Simulation summary

Sc-Ni-Ir compound Sc5Ni4Ir (space group P4/mmm, no. 123)
functional: r2SCAN
interband part of Im ε(ω) at a photon energy of 3 eV: 11
interband part of Im ε(ω) at a photon energy of 5 eV: 12

C12H17NO4 (space group P-1)
functional: r2SCAN+rVV10
average partial charge on carbon by Bader partitioning: 0.27 e
average partial charge on hydrogen by Bader partitioning: 0.17 e
average partial charge on oxygen by Bader partitioning: -1.21 e
average partial charge on nitrogen by Bader partitioning: -1.29 e

CeTh3N4 (cerium thorium nitride) (space group Cmmm, no. 65)
functional: r2SCAN
N(EF): 0.47 per eV per atom

Ti-Rh compound Ti3Rh5 (space group Cmmm, no. 65)
functional: r2SCAN
cell volume per atom: 14 Å³/atom
lab value: Ti3Rh5 (Pbam): volume 14.24 Å³/atom (diffraction)